- NiBr2 [R-3m], sheet, 2 layers: HSE03 calculated band gap E_g 3.0 eV [experimental value: NiBr2 (R-3m): band gap 3.4 eV (film, 1 layer, 6 K, constant-current STS)]
- Al5Mo [R-3c, rhombohedral], Ga_Al (next to 9 Al and 3 Mo), dopant: Ga, 10%: GGA-PBE DOS within ~0.4 eV of E_F 0.259 states/eV per atom